1. GeSSe in P21/c, 2D slab, 1 layer: rev-vdW-DF2 ΔE_f -0.24 eV/atom
2. La2ScGe2 in P4/mbm: PET-OMat-S (machine-learned potential) volume 26.3 A^3/atom
3. TiRhPdGa in I-4m2, neutral Ti(Ga), 32-atom cell: r2SCAN+SOC (remark: doubtful: the average over energy may be far from the value at the Fermi level itself, and can even change the other way) DOS near E_F (about ±0.4 eV) 0.517 states/eV per atom
4. γ-TaNO, (001) slab, 6.4 Å film: PBE0@PBE computed E_gap 3.99 eV [experimental value: bulk TaNO (C2/m): optical gap 2.15 eV (roughly, at an unstated temperature)]
5. MoPtPd in Imm2, (010) surface, 9.8 Å film: HISS electron work function 4.76 eV
6. TiMo3S2Se6 in Cm, Cl(S) (next to 1 Mo and 2 Ti), 1 in 4: HSEsol DOS near E_F (about ±0.4 eV) 0.143 states/eV per atom
7. CuAgAl2S2Te2 in P1: PET-OMat-S (machine-learned potential) arithmetic mean of the Voigt and Reuss shear moduli 22.12 GPa, E_VRH 58.60 GPa, ω_max(Γ) of the simulation cell 398.7 cm-1, energy relative to the composition-weighted average of CuAlSTe and AgAlSTe in their Cc forms 8.806 meV per atom, Hill-averaged Poisson ratio 0.324, longitudinal wave speed c_L in a polycrystal 4.288 km s⁻¹
8. Zr5Ti5Ge6 in Amm2, neutral Zr vacancy (next to 5 Ge, 5 Ti and 5 Zr), 32-atom cell: DFT-LDA DOS near E_F (about ±0.4 eV) 0.695 states/eV per atom